Simulation summary

DFT (PBEsol) predicts that rhombohedral CuCo<sub>3</sub>Ti<sub>2</sub> (space group No. 166) has a volume of 12.1 Å^3/atom. HSE06 hybrid DFT gives orthorhombic CoPt<sub>2</sub>W (space group No. 63) (at 4 GPa) a density of states N(E) averaged over approximately E<sub>F</sub> ± 0.2 eV of 0.408 states/eV per atom, a spin polarisation in the vicinity of the Fermi level of -6.50 % and a maximum site-projected spin moment of 2.278 Bohr magnetons. PET-OMat-S (machine-learned potential) predicts that tetragonal AlGa<sub>2</sub>AgLa (space group No. 119) has an elastic constant C<sub>44</sub> of 51.01 GPa, a Poisson's ratio (Hill) of 0.254, an aggregate compressional wave velocity V<sub>P</sub> of 4.477 km s⁻¹, an isotropic aggregate V<sub>S</sub> of 2.571 km s⁻¹ and a Debye temperature from elastic constants of 309.1 K. DFT (PBEsol) gives Cu2HgSnS4 (space group I-42m) (-3% biaxial strain in the (001) plane) an energy relative to the unstrained structure of 8.998 meV atom⁻¹ and a mean in-plane stress σ<sub>∥</sub> (positive = tensile) of -2.302 GPa. HSE06 hybrid DFT gives rhombohedral NbCr<sub>3</sub>Cu<sub>2</sub>S<sub>8</sub> (space group No. 166) a net spin moment of 0.64 μB/atom. HSEsol gives an ultrathin sheet of BiSbTe<sub>3</sub> (ε<sub>xx</sub> = +4%, other strain components zero, x ∥ shortest lattice vector) a computed direct band gap of 1.240 eV. DFT (PBEsol) gives β-antimony dioxide (remark: without LO-TO splitting) a highest-frequency Γ mode without LO–TO splitting of 769 cm^-1. DFT (PBEsol) predicts that hexagonal AgPt<sub>5</sub> (space group No. 189) has an elastic constant C<sub>33</sub> of 364.4 GPa, an elastic constant C<sub>44</sub> of 40.89 GPa, a Poisson's ratio (Hill) of 0.387, an aggregate compressional wave velocity V<sub>P</sub> of 4.075 km s⁻¹, an isotropic aggregate V<sub>S</sub> of 1.753 km s⁻¹ and a Debye temperature from elastic constants of 237.4 K. HSE06 hybrid DFT predicts that orthorhombic PbBF<sub>5</sub> (space group No. 31) (lattice fixed to that of BaBF<sub>5</sub>) has a computed band gap E<sub>g</sub> of 6.94 eV. DFT (PBEsol) gives an ultrathin sheet of NpTeO<sub>5</sub> a net spin moment of 0.14 μB/atom. SevenNet-0 (machine-learned potential) gives tetragonal Nb<sub>2</sub>CaLi<sub>2</sub>O<sub>7</sub> (space group No. 139) an isotropic shear modulus μ (Hill approximation) of 61.78 GPa, an isotropic Young's modulus in the Voigt–Reuss–Hill (VRH) scheme of 153.4 GPa, an elastic constant C<sub>11</sub> of 288.3 GPa, an elastic constant C<sub>12</sub> of 77.19 GPa, an elastic constant C<sub>13</sub> of 58.94 GPa and an elastic constant C<sub>33</sub> of 85.63 GPa. MACE-MPA-0+D3(BJ) (machine-learned potential) predicts that SrPtO3 (space group Cmcm) has a bulk modulus K of 144 GPa. PBEsol+SOC gives hexagonal MnSe (manganese monoselenide) (space group No. 194) (remark: not the ground state) a net spin moment of 1.92 μB/atom. DD-r²SCANH gives rhombohedral MoO<sub>2</sub> (molybdenum(IV) oxide) (space group No. 160) a computed direct band gap of 2.143 eV. DFT (PBEsol) gives triclinic SrAs<sub>2</sub>Se<sub>3</sub>S (space group No. 1) (ordering with P1 symmetry, 54% of pairs unlike) a volume of 27.3 Å^3/atom. WC predicts that AlN (space group Fm-3m) (+0.75% uniaxial strain along [001]) has a computed direct band gap of 5.720 eV. Experimentally, AlN (F-43m) has a smallest direct gap of 5.93 eV (film, spectroscopic ellipsometry). DFT-LDA gives Zr4Te5S (space group C2/m) (remark: doubtful) a density of states N(E) averaged over approximately E<sub>F</sub> ± 0.2 eV of 0.369 states/eV per atom. r2SCAN meta-GGA predicts that CaTiF6 (space group R-3) has a strong-absorption onset (α = 10 μm⁻¹) of 5.744 eV, a power reflection coefficient at 589 nm of 4.679 %, a n(589 nm) of 1.552, an extinction coefficient at 589 nm of 0.000, a n(193 nm) of 1.177 and an extinction coefficient at 193 nm of 1.402. LDA+SOC predicts that tetragonal Ni<sub>2</sub>CoTiGe<sub>2</sub> (space group No. 99) has a computed band gap E<sub>g</sub> of 0.00 eV. LAK predicts that tetragonal FeW<sub>2</sub>B<sub>2</sub> (space group No. 127) (remark: doubtful) has a ΔE<sub>f</sub> of -0.26 eV per atom. DFT (PBEsol) gives Mg2Zn5O7 (space group Imm2) a volume of 11.8 Å^3/atom. SOGGA gives MgIrRhAl (space group F-43m) a volume of 13.7 Å^3/atom. r2SCAN meta-GGA predicts that orthorhombic Ga<sub>2</sub>Ca<sub>5</sub>P<sub>4</sub> (space group No. 64) (at 8 GPa) has a maximum first-shell bond length around phosphorus of 2.739 angstrom and a (V − V<sub>0</sub>)/V<sub>0</sub> of -15.22 %. r2SCAN meta-GGA predicts that triclinic KSeO<sub>4</sub> (space group No. 2) (+0.75% [100] uniaxial strain) has an energy relative to the unstrained structure of -0.010 meV atom⁻¹ and a uniaxial stress σ (positive in tension) of 0.119 GPa. MS-PBEl gives tetragonal Ag<sub>7</sub>Mn (space group No. 139) a density of states N(E) averaged over approximately E<sub>F</sub> ± 0.4 eV of 0.312 states/eV per atom and a maximum site-projected spin moment of 4.287 Bohr magnetons. MACE-MPA-0 (machine-learned potential) predicts that tetragonal Y<sub>4</sub>O<sub>3</sub> (space group No. 139) has a ΔE<sub>f</sub> of -2.51 eV per atom. DFT (PBEsol) gives orthorhombic Ni<sub>4</sub>Au<sub>5</sub>Pd (space group No. 65) a density of states N(E) averaged over approximately E<sub>F</sub> ± 0.2 eV of 1.110 states/eV per atom, a spin polarisation in the vicinity of the Fermi level of -64.07 %, an isotropic shear modulus μ (Hill approximation) of 48.14 GPa, an isotropic Young's modulus in the Voigt–Reuss–Hill (VRH) scheme of 133.2 GPa, a maximum site-projected spin moment of 0.483 Bohr magnetons and a Poisson's ratio (Hill) of 0.384. DFT (PBEsol) predicts that Pd3Co (space group P63/mmc) (+1.5% biaxial strain in the (0001) plane) has a net spin moment of 0.78 μB/atom. Measurements on unstrained Pd3Co (phase not stated) find a saturation moment per atom of 0.85 μB (extrapolated to 0 K and infinite field, magnetic induction). r2SCAN meta-GGA gives monoclinic Fe<sub>3</sub>CrLi<sub>4</sub>O<sub>8</sub> (space group No. 10) (biaxially strained by -1.6% in the (001) plane) a maximum first-shell bond length around lithium of 2.133 angstrom and a perpendicular strain ε<sub>⊥</sub> along the (001) normal of 0.824 %. PBEsol+DMFT gives Mn3PtPdNi7 (space group Pmmm) a largest persistent d-electron local moment in the paramagnet of 3.578 Bohr magnetons and a maximum equal-time d-shell moment of 3.735 Bohr magnetons. HSE06 hybrid DFT gives orthorhombic BiScO<sub>4</sub> (space group No. 65) (biaxially strained by +0.5% in the (010) plane) a computed direct band gap of 1.781 eV, a median optical excitation energy of 8.505 eV, an energy relative to the unstrained structure of 0.780 meV atom⁻¹ and a mean in-plane stress σ<sub>∥</sub> (positive = tensile) of 2.373 GPa. r2SCAN meta-GGA gives orthorhombic ordered PtSi<sub>0.5</sub>Sn<sub>0.5</sub> (space group No. 43) a ΔE<sub>f</sub> of -0.59 eV per atom.